Computed values

We ran PBE0 on Al4SeS5 (P1) and found that its cell volume per atom is 22.7 Å³ per atom.
When As₂SO₆ (C2/c) is calculated with LDA, the cell volume per atom is 12.0 Å³ per atom. When As2SO6 (P21212) is measured, the volume is 14.31 Å³/atom (diffraction).
When RuSn (Pm-3m) is calculated with GGA-PBEsol, the cell volume per atom is 16.3 Å³ per atom.
We ran LAK on CaHOBr (P6₃mc) and found that its cell volume per atom is 17.5 Å³ per atom.
When gamma′-tetranickel nitride is calculated with GGA-PBEsol, the cell volume per atom is 9.9 Å³ per atom.
When Sr₃PbTe₄ (Pmmm) is calculated with GGA-PBEsol, the cell volume per atom is 35.5 Å³ per atom.
We ran GGA-PBEsol on FeNi₃Al₄ (P4/mmm) (-1.2% biaxial strain in the (100) plane) and found that its cell volume per atom is 11.5 Å³ per atom.
We ran r²SCAN on VAsP (C2/m) and found that its cell volume per atom is 15.0 Å³ per atom.
We ran r2SCAN+rVV10 on ordered Ga₀.₁₂₅Al₀.₈₇₅P (P3m1) and found that its cell volume per atom is 20.4 Å³ per atom.
We ran rVV10 on Pb₂Te₃ (R-3m) and found that its cell volume per atom is 35.3 Å³ per atom.
We ran HSE06 on Ti₃Mo₂ (R-3m) and found that its cell volume per atom is 16.2 Å³ per atom.
We ran GGA-PBEsol on ordered Mg₀.₄Cd₀.₆Se₀.₄Te₀.₆ (Imm2) (at 4 GPa) and found that its cell volume per atom is 28.8 Å³ per atom.